Computed values

compound	symmetry	system	measured	method	remark	result
rutile TiO2	P42/mnm	-	volume = 10.39 Å³/atom (diffraction)	DFT-LDA	-	volume per atom 10.1 Å³/atom
HgS	#36	-	HgS (F-43m): volume = 25.05 Å³/atom (diffraction)	GGA-PBE	-	volume per atom 27.0 Å³/atom
ilmenite TiNiO3	#148	-2.4% biaxial strain parallel to (0001)	unstrained TiNiO3 (R-3): volume = 10.11 Å³/atom (diffraction)	PET-OMat-S (machine-learned potential)	-	volume per atom 10.1 Å³/atom
hcp Li	P63/mmc	-	-	PET-MAD-S 1.6 (machine-learned potential)	without LO-TO splitting	top zone-centre optical mode 301 cm^-1
Nb2ZrSnS8	#156	+0.8% biaxial strain parallel to (0001)	-	PBE+D3(BJ)	-	volume per atom 20.5 Å³/atom
SnMo2TaSe3S5	#156	-	-	PBE+D3(BJ)	-	volume per atom 19.7 Å³/atom
GaAlSb2	P3m1	-	-	DFT-LDA	doubtful: the gap is so narrow that the bands may be crossed or inverted	calculated minimum direct band gap 0.074 eV
FeCo7	P4/mmm	-	-	GGA-PBEsol	doubtful	magnetic moment per atom 1.73 μB per atom
WHfC2	#166	-1% [1-100] uniaxial strain	-	MACE-MPA-0 (machine-learned potential)	-	volume per atom 11.2 Å³/atom
AuLiS	#70	+3% biaxial strain in (100), no Poisson relaxation	-	HSE06@PBE	-	calculated energy band gap 2.34 eV
NbTi2N3	#71	-1.5% [100] uniaxial strain	-	GGA-PBE	-	a 2.995 angstrom; b 4.318 angstrom; lattice parameter c 9.227 angstrom; density 6.420 g/cm3; mean distance to the closest neighbouring atom 2.121 angstrom; shortest Ti–neighbor distance in the first coordination shell 2.109 angstrom
MoCrO6	Amm2	-1.5% biaxial strain in the (001) plane	-	LAK	-	calculated energy band gap 1.92 eV
HfMoN2	P-6m2	-3% uniaxial strain along [1-100]	-	DFT-LDA	-	density of states N(E) averaged over approximately E_F ± 0.2 eV 0.256 states/eV per atom; mean magnitude of the group velocity on the Fermi surface 2.962 10⁵ m/s
Al10CuMo	#148	-	-	EAM (force field)	-	elastic stiffness constant C44 20.13 GPa; Poisson's ratio (Voigt–Reuss–Hill average) 0.348; longitudinal wave speed c_L in a polycrystal 5.585 km/s; transverse elastic wave velocity in the polycrystal 2.698 km/s; elastic-constant Debye temperature T_D 354.9 K
marcasite-type RuAs2	#58	-	volume = 16.61 Å³/atom (diffraction)	r2SCAN meta-GGA	-	volume per atom 16.9 Å³/atom
SnMgAs2	#156	-	-	GGA-PBE	-	compression modulus 43 GPa
B8 AlAs	-	-	-	DFT-LDA	-	density of states N(E) averaged over approximately E_F ± 0.2 eV 0.196 states/eV per atom; mean magnitude of the group velocity on the Fermi surface 6.796 10⁵ m/s; ΔE relative to the ZB phase 185.4 meV per atom
MgZnNI	R3m	-	-	r2SCAN meta-GGA	-	a 3.497 angstrom; lattice parameter c 19.37 angstrom; density 5.600 g/cm3; mean distance to the closest neighbouring atom 2.391 angstrom
SnSSe	#186	+1.6% biaxial strain parallel to (0001)	-	PBE+D3(BJ)	-	strain perpendicular to the (0001) plane -1.565 %
SnMoS4	-	two-dimensional crystal	-	r2SCAN meta-GGA	-	WF 5.84 eV
V4GeSn3	#8	-	-	r2SCAN+rVV10	-	calculated energy band gap 0.00 eV
CoRu5	#164	-3% biaxial strain parallel to (0001)	-	GGA-PBE	-	magnetic moment per atom 0.19 μB per atom
In4Te2SeS	#119	-	-	GGA-PBEsol	-	a 5.972 angstrom; lattice parameter c 11.82 angstrom; density 6.502 g/cm3; mean distance to the closest neighbouring atom 2.843 angstrom; shortest Te–neighbor distance in the first coordination shell 2.988 angstrom; distance from Te to its farthest first-shell neighbor 3.168 angstrom
VMoSTe3	P3m1	-	-	GGA-PBE	doubtful	density of states N(E) averaged over approximately E_F ± 0.2 eV 0.149 states/eV per atom; spin polarisation of the electronic states near the Fermi level -36.11 %
TiZrBa2O6	#225	+4.5% biaxial strain in (001), no Poisson relaxation	-	rigid-ion Morse (force field)	-	strain energy per atom 55.97 meV per atom; mean biaxial stress (tension positive) 12.68 GPa
Pt2GeSi	#26	+1.2% [001] uniaxial strain	-	PET-MAD-S 1.6 (machine-learned potential)	-	strain energy per atom 0.699 meV per atom; uniaxial stress σ (positive in tension) 1.222 GPa
MgCdS2	R-3m	-2.4% uniaxial strain along [11-20]	-	SevenNet-l3i5 (machine-learned potential)	-	strain energy per atom 3.333 meV per atom; uniaxial stress σ (positive in tension) -2.308 GPa
AlCr3B4	#47	+3% [010] uniaxial strain	-	GGA-PBE	-	density of states N(E) averaged over approximately E_F ± 0.2 eV 0.488 states/eV per atom
rock-salt PbTe	#225	-	smallest direct gap = 0.32 eV (rocksalt, 300 K)	GW (G0W0 from PBE)	-	calculated minimum direct band gap 0.989 eV
CrOCl	P2/c	-	-	rev-vdW-DF2	-	highest spin moment of any atom 2.697 μ_B
GaInS2	#123	-	-	DFT-LDA	-	calculated energy band gap 0.00 eV
Ag4I3Cl	#221	-	-	DFT-LDA	-	lowest Γ-point phonon frequency excluding acoustic modes (imaginary reported as negative) -27.75 cm^-1